Computed values

When a neutral Mo vacancy in TiMoSe4 (P-6m2) (24-atom cell) is calculated with GFN1-xTB (tight binding) (remark: doubtful: it relaxed to a cell whose proportions differ from the given one's by over 8%), the density of states within about 0.4 eV of the Fermi level is 0.872 states/eV per atom.

When B1 TiC is calculated with GGA-PBE, the volume is 10.1 Å³ per atom. In the lab, TiC (Fm-3m) shows a volume of 10.13 Å³/atom (diffraction).

We ran GGA-PBE on hexagonal VMoS4 (P-6m2) and found that its density of states within about 0.4 eV of the Fermi level is 0.298 states/eV per atom, its spin polarisation near the Fermi level is -18.59 % and its largest spin moment on one atom is 0.640 μB.

We ran MACE-MPA-0 (machine-learned potential) on the (100) surface of NbW2Mo3 (C2/m) (4.7 Å film) and found that its surface energy is 3.79 J/m².

When zinc-blende CdTe (F-43m) is calculated with r²SCAN, the calculated smallest direct gap is 1.098 eV. Experiment gives CdTe (F-43m) a band gap of 1.45 eV (298 K).

When a monoclinic BaSeS3(100) slab (P2_1/m) (21.7 Å film) is calculated with GGA-PBEsol, the surface energy is 0.32 J/m².

When a 2D form of Sb2SeTe2 is calculated with HSE (remark: doubtful), the electron affinity is 4.24 eV.

When monoclinic Tl3AsSe2S (Cm) is calculated with r²SCAN, the highest zone-centre vibration of the computed cell is 342.1 cm⁻¹ and the energy of mixing from Tl3AsS3 and Tl3AsSe3 in the R3m structure is 1.913 meV/atom.

We ran PBEsol+D3(BJ) on oxygen at the nitrogen position (site 1 of 5) in trigonal AlGa5N5P (P3m1) (6.67% O) and found that its density of states within about 0.4 eV of the Fermi level is 0.105 states/eV per atom.

When an orthorhombic HfSnS3(010) slab (Pnma) (7.4 Å film) is calculated with GGA-PBEsol, the calculated band gap is 1.52 eV.

When a (10-10) film of CsY (about 8 Å thick, with Rb for the outermost Cs) is calculated with GGA-PBEsol, the calculated band gap is 0.00 eV.

When a L12 PtFe3(111) slab (Pm-3m) (4.3 Å film) is calculated with GGA-PBE, the density of states within about 0.2 eV of the Fermi level is 1.216 states/eV per atom, the spin polarisation near the Fermi level is -61.86 % and the largest spin moment on one atom is 2.894 μB.

When TaCo2Ag (P4/mmm) is calculated with SCAN (remark: doubtful: it includes the strain energy of another functional's geometry), the formation energy is 0.23 eV per atom.

We ran r²SCAN on monoclinic Nb4AsP3 (Cm) and found that its mean distance from Nb to its 6 nearest neighbours is 2.563 Å.

When a rock-salt TiN(110) slab (Fm-3m) (7.4 Å film) is calculated with PW91, the density of states within about 0.2 eV of the Fermi level is 0.480 states/eV per atom.

We ran PET-OMat-S (machine-learned potential) on tungsten at the tantalum position in orthorhombic MoTa (Cmmm) (1 in 16) and found that its substitution energy is -0.04 eV.

We ran r2SCAN+rVV10 on lead at the tin position in A15 SnNb3 (Pm-3n) (1 in 8) (remark: doubtful) and found that its density of states within about 0.4 eV of the Fermi level is 0.995 states/eV per atom.

When a tetragonal AlCo2Fe3(110) slab (P4/mmm) (5.9 Å film) is calculated with MACE-MPA-0 (machine-learned potential), the surface energy is 2.06 J/m².

We ran revPBE on HfZr2CN2 (Imm2) and found that its density of states within about 0.4 eV of the Fermi level is 0.279 states/eV per atom.

When an α-AlNaO2(11-20) slab (5.7 Å film) is calculated with PBEsol+D3(BJ), the ionization potential is 5.57 eV.

When a neutral tin vacancy in orthorhombic Sn2Si5Ge7 (Imm2) (28-atom cell, from the pure elements) is calculated with LDA (remark: doubtful: it includes the strain energy of another functional's geometry), the formation energy is 2.86 eV.

When InGaAlP3 (P3m1) is calculated with PBE0, the calculated widest gap near the Fermi level is 2.575 eV and the calculated gap between filled and empty levels is 2.575 eV.

When antimony at the selenium position in tetragonal Mg4P2Se (P4/mmm) (1 in 4) is calculated with GGA-PBE, the density of states within about 0.4 eV of the Fermi level is 0.491 states/eV per atom.

We ran optB86b-vdW on Ni5Pd3Si2Ge6 (Pm) (remark: doubtful: it includes the strain energy of another functional's geometry) and found that its formation energy is -0.37 eV per atom.

We ran HSE on orthorhombic Ti3PbO8 (Cmmm) and found that its calculated widest gap near the Fermi level is 2.494 eV and its calculated gap between filled and empty levels is 2.494 eV.

When an orthorhombic NiFe4(010) slab (Fmmm) (3.9 Å film) is calculated with GGA-PBEsol, the net magnetic moment is 2.26 μB per atom.

We ran MACE-MPA-0 (machine-learned potential) on the (100) surface of Cr3B4 (Immm) (5.8 Å film) and found that its surface energy is 3.45 J/m².

We ran LDA on a 2D form of monoclinic Ga8Se7S (Cm) (1 layer) (remark: doubtful: it includes the strain energy of another functional's geometry) and found that its formation energy is -0.55 eV per atom.

We ran GGA-PBE on a neutral yttrium vacancy (site 3 of 3) in rhombohedral LuY3O6 (R3) (30-atom cell) and found that its calculated widest gap near the Fermi level is 4.170 eV and its calculated gap between filled and empty levels is 0.000 eV.

When a 2D form of monoclinic NbTaPdSe6 (Cm) (2 layers) is calculated with GGA-PBE, the work function is 5.17 eV.

When an orthorhombic K2Se3(110) slab (Cmc2_1) (17.9 Å film) is calculated with GGA-PBE (remark: doubtful: it includes the strain energy of another functional's geometry), the surface energy is 0.11 J/m².

We ran GGA-PBE on cubic GaLaO3 (Pm-3m) and found that its lattice constant a is 3.916 Å, its density is 7.095 g/cm³, its mean distance to the nearest neighbour is 2.120 Å and its mean distance from Ga to its 6 nearest neighbours is 1.958 Å. Experiment gives GaLaO3 (perovskite, Pnma) a density of 7.208 g/cm³ (from unit-cell volume).